* magnesium zinc oxide (MgZn$_{5}$O$_{6}$) (space group Cm, no. 8): PBE cell length a 11.99 Å, b 3.294 Å, unit-cell edge length c 7.761 Å, crystal density 5.004 g/cm³, average nearest-neighbor distance 1.996 Å, cell angle beta (conventional cell) 104.6 degrees
* Ge$_{2}$N$_{2}$O (space group Cc, no. 9), -0.5% uniaxial strain parallel to [010]: PBEsol cell length a 9.903 Å, b 5.404 Å, unit-cell edge length c 5.940 Å, crystal density 4.682 g/cm³, average nearest-neighbor distance 1.813 Å, minimum distance from Ge to its nearest neighbors 1.793 Å
* AuBiV2O6 (space group Pmm2): PBEsol cell length a 3.442 Å, b 7.446 Å, unit-cell edge length c 5.022 Å, crystal density 7.792 g/cm³, average nearest-neighbor distance 1.918 Å
* intermetallic CuAl (space group P$\bar{6}$m2, no. 187), -0.75% uniaxial strain parallel to [0001]: PBE cell length a 2.801 Å, unit-cell edge length c 4.038 Å, crystal density 5.481 g/cm³, average nearest-neighbor distance 2.587 Å, minimum distance from Al to its nearest neighbors 2.587 Å, maximum first-shell Al–neighbour separation r$_{max}$ 2.801 Å; vs experimental value: unstrained CuAl (η, C2/m): density 5.31 g/cm³
* palladium nickel silicide (PdNi$_{3}$Si$_{2}$) (space group P$\bar{3}$m1, no. 164), at 1.5 gigapascals: PBE cell length a 3.944 Å, unit-cell edge length c 5.275 Å, crystal density 7.915 g/cm³, average nearest-neighbor distance 2.386 Å, minimum distance from Si to its nearest neighbors 2.277 Å, maximum first-shell Si–neighbour separation r$_{max}$ 2.854 Å
* SnO (stannous oxide) (space group Pmn2$_{1}$, no. 31), at 3 gigapascals: rVV10 cell length a 3.378 Å, b 5.708 Å, unit-cell edge length c 3.661 Å, crystal density 6.339 g/cm³, average nearest-neighbor distance 2.166 Å, minimum distance from Sn to its nearest neighbors 2.166 Å; vs experimental value: SnO (P4/nmm) at ambient pressure: density 6.4465 g/cm³ (273 K, specific gravity, calcined at 300 C)
* Co (space group Fm-3m), no spin: PBE cell length a 3.461 Å, crystal density 9.444 g/cm³, average nearest-neighbor distance 2.447 Å; vs experimental value: Co (fcc (β), Fm-3m): a = 3.55 Å (293 K); Co (fcc, Fm-3m): density 8.8 g/cm³ (298 K)
* barium aluminum zirconium oxide (BaAl$_{2}$ZrO$_{6}$) (space group P4/mmm, no. 123): r²SCAN cell length a 3.744 Å, unit-cell edge length c 7.462 Å, crystal density 6.008 g/cm³, average nearest-neighbor distance 1.998 Å
* ordered SnHf$_{0.5}$Ti$_{0.5}$O$_{3}$ (space group Fm$\bar{3}$m, no. 225): r²SCAN cell length a 8.020 Å, crystal density 7.207 g/cm³, average nearest-neighbor distance 2.141 Å
* platinum nickel silicide (PtNi$_{3}$Si$_{4}$) (space group Pmc2$_{1}$, no. 26): PBE cell length a 3.413 Å, b 11.53 Å, unit-cell edge length c 5.304 Å, crystal density 7.695 g/cm³, average nearest-neighbor distance 2.318 Å
* titanium vanadium cobalt silicide (TiVCo$_{2}$Si$_{2}$) (space group P2$_{1}$/m, no. 11), (001) in-plane biaxial strain of -2%: LDA cell length a 5.804 Å, b 3.511 Å, unit-cell edge length c 6.838 Å, crystal density 6.503 g/cm³, average nearest-neighbor distance 2.304 Å, minimum distance from Co to its nearest neighbors 2.213 Å
* gold copper iodide (AuCuI$_{2}$) (space group R3m, no. 160): PBEsol cell length a 4.350 Å, crystal density 7.188 g/cm³, average nearest-neighbor distance 2.625 Å
* indium gallium nitride (InGa$_{2}$N$_{3}$) (space group P3m1, no. 156), (0001) in-plane biaxial strain of +2%: PBEsol cell length a 3.359 Å, unit-cell edge length c 16.05 Å, crystal density 6.277 g/cm³, average nearest-neighbor distance 1.991 Å, minimum distance from In to its nearest neighbors 2.099 Å, maximum first-shell In–neighbour separation r$_{max}$ 2.181 Å
* Y2Sc3N5 (space group Immm): r²SCAN cell length a 3.301 Å, b 4.690 Å, unit-cell edge length c 16.54 Å, crystal density 4.965 g/cm³, average nearest-neighbor distance 2.298 Å
* manganese copper niobium oxide (MnCu$_{2}$Nb$_{2}$O$_{8}$) (space group C2/c, no. 15): PBE+U cell length a 20.43 Å, b 5.802 Å, unit-cell edge length c 5.412 Å, cell angle beta (conventional cell) 102.1 degrees
* NaH2As3O9 (space group P-1): r²SCAN cell length a 7.215 Å, b 7.554 Å, unit-cell edge length c 7.855 Å, crystal density 3.773 g/cm³, average nearest-neighbor distance 1.555 Å; vs experimental value: a = 7.167, b = 7.575, c = 7.85 Å (diffraction structure determination, on the paper's own axes)
* SnSb$_{2}$O$_{4}$ (space group R$\bar{3}$m, no. 166), at 0.5 gigapascals: PBE+D3(BJ) cell length a 3.534 Å, unit-cell edge length c 30.63 Å, crystal density 6.411 g/cm³, average nearest-neighbor distance 2.333 Å, minimum distance from O to its nearest neighbors 2.215 Å, maximum first-shell O–neighbour separation r$_{max}$ 2.588 Å
* Cr$_{2}$GeO$_{5}$ (space group Cmc2$_{1}$, no. 36): PBE+U cell length a 14.25 Å, b 5.474 Å, unit-cell edge length c 5.163 Å
* barium manganese mercury sulfide (Ba$_{2}$MnHgS$_{4}$) (space group P4/mmm, no. 123): PBE cell length a 4.725 Å, unit-cell edge length c 10.79 Å, crystal density 4.539 g/cm³, average nearest-neighbor distance 2.581 Å, minimum distance from Hg to its nearest neighbors 2.402 Å, maximum first-shell Hg–neighbour separation r$_{max}$ 2.402 Å
* ordered Cd$_{0.5}$Zn$_{0.5}$O (space group R3m, no. 160): PBEsol cell length a 3.354 Å, unit-cell edge length c 16.96 Å, crystal density 6.323 g/cm³, average nearest-neighbor distance 2.013 Å
* Sr2HfNbO6 (space group P4/mmm, #123): PBE cell length a 5.800 Å, unit-cell edge length c 4.099 Å, crystal density 6.534 g/cm³, average nearest-neighbor distance 2.209 Å, minimum distance from Sr to its nearest neighbors 2.899 Å, maximum first-shell Sr–neighbour separation r$_{max}$ 2.900 Å
* intermetallic TaNbV$_{3}$Mn (space group R3m, no. 160), (0001) in-plane biaxial strain of +2%: PBE cell length a 5.143 Å, unit-cell edge length c 11.75 Å, crystal density 8.909 g/cm³, average nearest-neighbor distance 2.592 Å, minimum distance from Nb to its nearest neighbors 2.862 Å, maximum first-shell Nb–neighbour separation r$_{max}$ 3.127 Å
* SnTaVS6, sheet: LDA cell length a 6.034 Å, average nearest-neighbor distance 2.395 Å, vertical distance between the top and bottom atoms 2.811 Å
* hafnium zirconium nitride (Hf$_{5}$Zr$_{2}$N$_{7}$) (space group C2/m, no. 12), at 9 gigapascals: PBE cell length a 13.89 Å, b 3.178 Å, unit-cell edge length c 7.818 Å, crystal density 12.17 g/cm³, average nearest-neighbor distance 2.233 Å, minimum distance from Hf to its nearest neighbors 2.212 Å
* intermetallic Ni$_{3}$Zn$_{2}$Al (space group P4/mmm, no. 123), +2.4% uniaxial strain parallel to [110]: PBE cell length a 2.844 Å, unit-cell edge length c 8.990 Å, crystal density 7.622 g/cm³, average nearest-neighbor distance 2.492 Å, minimum distance from Al to its nearest neighbors 2.473 Å, maximum first-shell Al–neighbour separation r$_{max}$ 2.844 Å
* Li2MnCl4 (space group Fmmm), +3% biaxial strain in the (001) plane: PBE cell length a 7.483 Å, b 7.485 Å, unit-cell edge length c 10.20 Å, crystal density 2.448 g/cm³, average nearest-neighbor distance 2.491 Å, minimum distance from Li to its nearest neighbors 2.550 Å
* HfZr$_{2}$MoC$_{2}$N$_{2}$ (space group Cm, no. 8): r²SCAN cell length a 12.47 Å, b 3.191 Å, unit-cell edge length c 5.542 Å, crystal density 8.543 g/cm³, average nearest-neighbor distance 2.242 Å, cell angle beta (conventional cell) 116.2 degrees
* delafossite CuTaN2 (space group R-3m): r²SCAN cell length a 3.143 Å, unit-cell edge length c 17.43 Å, crystal density 9.105 g/cm³, average nearest-neighbor distance 1.912 Å, minimum distance from Ta to its nearest neighbors 2.099 Å, maximum first-shell Ta–neighbour separation r$_{max}$ 2.099 Å; vs experimental value: a = 3.136, c = 17.438 Å (powder)
* In$_{2}$AlAs$_{2}$Sb (space group Imm2, no. 44), +1% uniaxial strain parallel to [001]: LDA cell length a 4.257 Å, b 4.286 Å, unit-cell edge length c 18.31 Å, crystal density 5.252 g/cm³, average nearest-neighbor distance 2.582 Å, minimum distance from As to its nearest neighbors 2.501 Å
* intermetallic TaCd$_{3}$ (space group Pm$\bar{3}$m, no. 221): r²SCAN cell length a 4.264 Å, crystal density 11.10 g/cm³, average nearest-neighbor distance 3.015 Å, minimum distance from Cd to its nearest neighbors 3.015 Å, maximum first-shell Cd–neighbour separation r$_{max}$ 3.015 Å
* intermetallic Ni$_{3}$Al$_{4}$ (space group C2/m, no. 12), -0.5% uniaxial strain parallel to [010]: PBEsol cell length a 11.30 Å, b 3.821 Å, unit-cell edge length c 4.761 Å, crystal density 4.813 g/cm³, average nearest-neighbor distance 2.391 Å, minimum distance from Al to its nearest neighbors 2.375 Å
* intermetallic ScHf$_{2}$V (space group Pmm2, no. 25): PBE cell length a 3.215 Å, b 4.784 Å, unit-cell edge length c 5.380 Å, crystal density 9.087 g/cm³, average nearest-neighbor distance 2.987 Å